Calculated properties

Within PET-OMAD-S (machine-learned potential), PW (space group P-6m2, hexagonal) is found to have a B0 of 245 GPa.
ordered Cd0.5Zn0.5O (space group P-4m2, tetragonal) (-1.2% biaxial strain parallel to (001)) was studied in PBEsol, where its strain energy Es equals 0.939 meV atom⁻¹ and its average of the two in-plane principal stresses (tension taken as positive) equals -0.845 GPa.
A two-dimensional crystal of ordered GaSe0.5S0.5 (biaxial in-plane strain ε = +0.5%) was studied in RPBE, where its calculated band-gap energy equals 1.84 eV.
ordered InTe0.375Se0.375S0.25 (space group P3m1, trigonal) (under uniaxial strain of -2.4% in the [1-100] direction) was studied in PBE+D3(BJ), where its ⟨ε⊥⟩ equals 0.628 %.
moschelite (HgI) was studied in LDA (remark: doubtful: it includes the strain energy of another functional's geometry), where its enthalpy of formation equals -0.47 eV per atom. In the lab, it shows a formation enthalpy of -60.3 kJ/mol (298 K).
O6ReW (space group P4/mmm, tetragonal) (-1.5% biaxial strain parallel to (110)) was studied in WC, where its D(E) averaged from about 0.2 eV below to about 0.2 eV above EF equals 0.156 states/eV per atom, its strain energy Es equals 9.030 meV atom⁻¹ and its average of the two in-plane principal stresses (tension taken as positive) equals -7.263 GPa.
Sb6Al2N7P (space group Cm) was studied in PBE, where its enthalpy of formation equals 0.23 eV per atom.
Within r2SCAN, Mg3Hf2O7 (space group Cmc21) is found to have a length of lattice vector a of 18.49 angstrom, a b lattice parameter of 5.324 angstrom, a lattice parameter c of 5.437 angstrom, a ρ of 6.724 g cm⁻³, a mean distance to the closest neighbouring atom of 2.014 angstrom and a smallest first-neighbour distance of hafnium of 2.034 angstrom.
Within PET-OMat-S (machine-learned potential), ilmenite MgO3Sn (3 GPa) is found to have a V/N of 11.5 Å^3/atom.
HfGe4SiN8 (space group R3m) (+1.6% biaxial strain in the (10-10) plane, other dimensions held) was studied in r2SCAN, where its mean distance to the closest neighbouring atom equals 1.950 angstrom, its smallest first-neighbour distance of nitrogen equals 1.903 angstrom and its longest N–X distance (X = first-shell neighbor) equals 2.070 angstrom.
Ge2Pd5PtSi (space group Pm, monoclinic) was studied in LAK (remark: doubtful: it includes the strain energy of another functional's geometry), where its enthalpy of formation equals -0.48 eV per atom.
Within PBE, a two-dimensional crystal of Ga3NSb2 is found to have a WF of 4.58 eV.
La2CoTiO6 (space group P4/mmm) was studied in PBEsol, where its magnetic moment equals 0.04 μB/atom.
Within PBE+D3(BJ), InGaSe2 (space group P-3m1) is found to have a lowest zone-centre optic mode frequency (negative when imaginary) of 17.80 cm⁻¹.
Within PBE+SOC, C2NbTi (space group P4/mmm, tetragonal) (+1.5% biaxial strain parallel to (001)) is found to have a D(E) averaged from about 0.2 eV below to about 0.2 eV above EF of 0.331 states/eV per atom and an average vF of 6.314 10⁵ m/s.
Within PBE, Al2GaN4Y (space group P3m1, trigonal) (under uniaxial strain of -1% in the [0001] direction) is found to have a strain energy Es of 1.047 meV atom⁻¹ and a σ (uniaxial, tension positive) of -2.532 GPa.
Se5Ta2 (space group Cmmm, orthorhombic) was studied in PBE, where its V/N equals 28.8 Å^3/atom.
In4PAs2Sb (space group Pm) (-0.75% biaxial strain in the (001) plane) was studied in PBEsol, where its V/N equals 28.7 Å^3/atom.
Within PBE+D3(BJ), Cu2Sb2S5 (space group P-3m1) is found to have an enthalpy of formation of -0.23 eV per atom.
Within PBE, FeO3Sc (space group R-3, rhombohedral) is found to have a largest on-site spin moment of 3.691 Bohr magnetons. In the lab, FeO3Sc (R3c) shows an ordered moment of 3.71 μB (for Fe, 5 K, neutron powder diffraction).
ordered LaAl0.5Ga0.5Se3 (space group P4/mmm, tetragonal) was studied in PBEsol, where its ρ equals 5.968 g cm⁻³, its mean distance to the closest neighbouring atom equals 2.634 angstrom, its length of lattice vector a equals 4.889 angstrom, its lattice parameter c equals 9.874 angstrom and its average Se-site bond length (2 nearest neighbors) equals 2.453 angstrom.
Within PBE+D3(BJ), ordered W0.25Mo0.75SSe (space group P3m1, trigonal) (+2% biaxial strain parallel to (0001)) is found to have a calculated band-gap energy of 0.27 eV.
ordered PtIrGe0.5Si1.5 (space group Pm, monoclinic) was studied in MACE-MPA-0 (machine-learned potential) (remark: without LO-TO splitting), where its highest Γ-point phonon frequency equals 397 cm⁻¹.
A two-dimensional crystal of PtSe2 (uniaxial strain of +2.4% in the sheet plane, transverse to the shortest primitive vector) was studied in HSE06, where its E_vac − E_VBM equals 6.14 eV.